Calculated properties

We ran PBE+D3(BJ) on α-quartz germanium oxide [P3221] (remark: doubtful: it includes the strain energy of another functional's geometry) and found that its formation enthalpy is -1.65 eV atom⁻¹. As measured, it has a formation enthalpy of -132.58 kcal/mol (hexagonal, 298 K, fluorine bomb calorimetry).
We ran PBE+D3(BJ) on GaAlO3 [R32] and found that its formation enthalpy is -2.48 eV atom⁻¹.
When RuCuAl4 [R-3m] is calculated with PBE (remark: doubtful: it includes the strain energy of another functional's geometry), the formation enthalpy is -0.26 eV atom⁻¹.
When GaAlNP [P3m1] is calculated with PBEsol, the formation enthalpy is -0.41 eV atom⁻¹.
When columbite-type tin(IV) oxide is calculated with r2SCAN (remark: doubtful: it includes the strain energy of another functional's geometry), the formation enthalpy is -1.88 eV atom⁻¹. In the lab, SnO2 (cassiterite, P42/mnm) shows a formation enthalpy of -580.8 kJ/mol (298 K).
We ran r2SCAN on Ta2VCo6Ni3 [R3m] (remark: doubtful) and found that its formation enthalpy is -0.16 eV atom⁻¹.
We ran WC on HfZrTi2Ge4Si4 [C2] (remark: doubtful: it includes the strain energy of another functional's geometry) and found that its formation enthalpy is -0.54 eV atom⁻¹.
When CsTlAgTiF6 [F-43m] is calculated with SevenNet-l3i5 (machine-learned potential), the formation enthalpy is -2.54 eV atom⁻¹.
When PdNiSi2 [Pmn21] is calculated with PBEsol, the formation enthalpy is -0.56 eV atom⁻¹.
When RuPdZnPb [P4mm] is calculated with MACE-MPA-0 (machine-learned potential), the formation enthalpy is 0.03 eV atom⁻¹.
When ordered MgSn0.5Ge2.5O4 [Pm] is calculated with PBE (remark: doubtful: it includes the strain energy of another functional's geometry), the formation enthalpy is -1.42 eV atom⁻¹.
When ordered AgAsS1.5Se1.5 [Cm] is calculated with r2SCAN (remark: doubtful: it includes the strain energy of another functional's geometry), the formation enthalpy is -0.02 eV atom⁻¹.
We ran SevenNet-0 (machine-learned potential) on FeNiGeSi [P21] and found that its formation enthalpy is -0.35 eV atom⁻¹.
When YScSiO5 [C2] is calculated with PBE (remark: doubtful: it includes the strain energy of another functional's geometry), the formation enthalpy is -3.31 eV atom⁻¹.
We ran rev-vdW-DF2 on hexagonal molybdenum(IV) telluride and found that its formation enthalpy is -0.25 eV atom⁻¹. When MoTe2 (P21/m) is measured, the formation enthalpy is -84 kJ/mol (powder, 298.15 K, quoted from O'Hare and Hope).
We ran r²SCAN+rVV10 on SnGePCl [Pmn21] (remark: doubtful: it includes the strain energy of another functional's geometry) and found that its formation enthalpy is -0.31 eV atom⁻¹.